{"formula": "In4AlP4As", "sg": "Imm2", "case": "+3% biaxial strain parallel to (010), zero out-of-plane strain", "xc": "HSE06", "calculated Eg (direct) [eV]": 1.126, "E_strain [meV atom⁻¹]": 22.34, "mean in-plane stress σ∥ (positive = tensile) [GPa]": 4.466}
{"formula": "Cu2InGaSe2S2", "sg": "Fmm2", "case": "ε = -2.25% along [010], all other strain components zero", "xc": "HSE06", "calculated Eg (direct) [eV]": 1.199, "experimental value": "Cu2InGaSe2S2 (alloy, I-42d): band gap = 1.56 eV (nanostructure, 295 K, optical absorption)"}
{"formula": "cubic double perovskite Ba2ScTaO6", "xc": "PBEsol0+SOC", "calculated Eg (direct) [eV]": 5.318, "experimental value": "band gap = 4.66 eV (powder, diffuse reflectance)"}
{"formula": "BeAg2SnS4", "sg": "I-4", "xc": "HSE06", "calculated Eg (direct) [eV]": 2.077}
{"formula": "anatase (titania)", "xc": "DD-RSH-CAM", "calculated Eg (direct) [eV]": 5.041, "experimental value": "smallest direct gap = 3.5 eV (anatase)"}
{"formula": "scheelite-type barium tungsten oxide", "xc": "optPBE-vdW", "calculated Eg (direct) [eV]": 4.600}
{"formula": "Sr4GeSeI2", "sg": "P2/m", "xc": "r2SCAN+rVV10", "calculated Eg (direct) [eV]": 0.327}
{"formula": "bct elemental silicon", "sg": "I4/mmm", "case": "ε_[001] = +0.75%, uniaxial", "xc": "SCAN0", "calculated Eg (direct) [eV]": 1.623, "experimental value": "unstrained Si (Fd-3m): smallest direct gap = 3.4 eV (300 K)"}
{"formula": "Mg3Te2S", "sg": "Cc", "xc": "HISS", "calculated Eg (direct) [eV]": 3.559}
{"formula": "ordered PbS0.5Te0.5", "sg": "R-3m", "xc": "r²SCAN", "calculated Eg (direct) [eV]": 0.832}
{"formula": "Al4N3P", "sg": "Pm", "case": "(001)-plane biaxial strain: -1.5%", "xc": "HSE06", "calculated Eg (direct) [eV]": 1.350, "E_strain [meV atom⁻¹]": 5.479, "mean in-plane stress σ∥ (positive = tensile) [GPa]": -4.761}
{"formula": "Li4OBr2", "sg": "I4/mmm", "case": "+1.5% uniaxial strain along [110]", "xc": "HSE06", "calculated Eg (direct) [eV]": 6.163, "E_strain [meV atom⁻¹]": 0.646, "axial stress under uniaxial loading (tensile positive) [GPa]": 0.909}
{"formula": "ZrHf2S3Se3", "sg": "P3m1", "xc": "EV93", "calculated Eg (direct) [eV]": 1.456}
{"formula": "ordered Ge0.7Si0.3", "sg": "R3m", "case": "(11-20)-plane biaxial strain: +1.6%", "xc": "GFN1-xTB (tight binding)", "remark": "doubtful: the gap is so narrow that the bands may be crossed or inverted", "calculated Eg (direct) [eV]": 0.403}
{"formula": "InGaOSe2", "sg": "Cc", "xc": "PBEsol", "calculated Eg (direct) [eV]": 1.376}
{"formula": "ScIn3AlN5", "sg": "R3m", "case": "ε = +3% along [1-100], all other strain components zero", "xc": "TM", "calculated Eg (direct) [eV]": 0.397}